Computed values

Co2Ga3 (space group P-3m1)
functional: OFR2
average volume per atom: 13.2 Å^3/atom

SiBiTe3 (space group R-3)
functional: r2SCAN+D3(BJ)
average volume per atom: 33.5 Å^3/atom

MoSn2S4Se2 (space group C2/m), +2% biaxial strain in the (001) plane
functional: r2SCAN+rVV10
cell parameter a: 19.87 Å
lattice constant b: 3.667 Å
c-axis lattice parameter: 5.759 Å
theoretical density: 4.904 g/cm³
average nearest-neighbor distance: 2.548 Å
minimum first-shell coordination distance d_min of Se: 2.614 Å

InAl4NAs4 (space group Imm2)
functional: mBEEF
calculated lowest direct bandgap: 0.792 eV

Pb3CdSSe3 (space group Imm2), -1% uniaxial strain along [100]
functional: HSE06
calculated VBM–CBM gap: 1.22 eV

Ta5Co4Mo (space group P4/mmm)
functional: PET-OMat-S (machine-learned potential)
bulk modulus K: 202 GPa

wurtz-stannite AgCd2GaS4, -2.4% uniaxial strain along [001]
functional: HSE12s
calculated lowest direct bandgap: 2.440 eV
experiment: unstrained AgCd2GaS4 (Pmn21): band gap = 2.28 eV (single crystal, 297 K, optical absorption edge)

Bi2Te3 (space group Imm2)
functional: PBEsol
Hill-averaged shear modulus G_H: 6.32 GPa
Hill Young's modulus E_H: 17.61 GPa
ν_H: 0.393
longitudinal sound velocity v_l (polycrystalline): 2.161 km s⁻¹
polycrystalline shear wave velocity: 0.906 km s⁻¹
Debye temperature (elastic): 93.70 K
experiment: Bi2Te3 (R-3m): shear modulus = 18 GPa (polycrystal, 300 K, resonant ultrasound), Young's modulus = 47 GPa (polycrystal, 300 K, resonant ultrasound), longitudinal speed of sound = 2600 m/s (bulk reference value), transverse speed of sound = 1.55 km/s (polycrystal, 300 K, resonant ultrasound), Debye temperature = 155 K (calorimetric, near 0 K, from T^3 law)